First-principles data

DFT (r2SCAN) gives Tl4Cl7 (#166) (under 4 GPa) a length of lattice vector a of 6.947 Å, a cell parameter along the c axis of 42.19 Å, a mass per unit volume of 6.021 g/cc, an average nearest-neighbor distance of 2.613 Å and a mean radius of the first coordination shell around the thallium site of 2.861 Å.

PET-OMat-S (machine-learned potential) gives V2ZrSnH2 (#25) (remark: doubtful) an E_form of -0.13 eV atom⁻¹.

DFT-PBE predicts that w-boron nitride (#186) has a bulk modulus B of 372 GPa. When it is measured, the bulk modulus is 400 GPa (wurtzite, 300 K).

DFT-PBEsol gives tetrataenite (NiFe) (+5.4% shear deformation between [110] and [001]) a magnetization M of 1.57 μ_B/atom. Experiment gives unstrained NiFe (alloy, Fm-3m) a saturation moment per atom of 1.64 μB (magnetic induction).

DFT (r2SCAN) gives MnFePt6 (#123) a magnetization M of 1.25 μ_B/atom.

GFN1-xTB (tight binding) gives NbMoS3Se (#156) ([1-100] axis strained uniaxially by -1%) an atomic volume of 17.2 Å³/atom.

SevenNet-l3i5 (machine-learned potential) predicts that Na2TaNbO6 (#225) (remark: without LO-TO splitting) has a highest-frequency Γ mode without LO–TO splitting of 917 1/cm.

EAM (force field) gives AgAl (#6) an atomic volume of 16.7 Å³/atom. Experimentally, AgAl (R-3m) has a volume of 17.18 Å³/atom (diffraction).